DFT results

Crystal, Space group, Case, Theory, Result, experiment
CdZn3O4, P-43m, -, GLLB-SC, harmonic mean of the directional hole effective masses 0.560 m0, -
VMoN2, P-3m1, -3% biaxial strain in the (0001) plane, DFT (PBEsol), relative change in the (0001) interplanar spacing 1.453 %, -
cubic double perovskite La2MnCoO6, -, -, DFT (PBE), volumetric mass density 6.952 g/cm^3; nearest-neighbor distance averaged over all atoms 2.078 Å; a 7.753 Å; average distance from the Co site to its 6 nearest neighbors 1.973 Å, -
sulvanite-type Cu3TaS4, P-43m, -, DFT (PBEsol), volumetric mass density 5.177 g/cm^3; nearest-neighbor distance averaged over all atoms 2.316 Å; a 5.432 Å; average distance from the Ta site to its 4 nearest neighbors 2.304 Å, a = 5.504 Å (powder)
PbSnCl4, -, isolated sheet, DFT (r2SCAN), electron affinity χ 4.2 eV, -
HfTiS4, P-3m1, -, optB88-vdW, atomic volume 21 A^3/atom, -
NiAl, R-3m, -, DFT (PBE), DOS within ~0.2 eV of E_F 0.405 states/eV per atom; ⟨v_F⟩ 6.278 10⁵ m/s; energy per atom referenced to the P213 structure 217.9 meV/atom, -
hafnium germanate, I-4m2, -, DFT (PBEsol), harmonic mean of the directional hole effective masses 3.937 m0, -
Fe5Cu4Pt, P4/mmm, -, PET-OMat-S (machine-learned potential), elastic tensor component C44 103.2 GPa; Hill-averaged Poisson ratio 0.304; longitudinal wave velocity of the polycrystalline aggregate 5.097 km/s; v_t (polycrystal) 2.705 km/s; θ_D from elastic constants 389.6 K, -
Si3GeO8, C2/m, -, DFT (PBEsol), average electron effective mass 0.46 m0, -
MgCdSnGeO6, R3, -3% equibiaxial strain in (0001), DFT (r2SCAN), atomic volume 11 A^3/atom, -
YScPb, I4/mmm, "-2.25% biaxial strain in the (001) plane, other dimensions held", DFT (PBE), DOS within ~0.2 eV of E_F 1.349 states/eV per atom; strain energy 12.77 meV/atom; average in-plane stress (σ_xx + σ_yy)/2 (tensile > 0) -3.438 GPa, -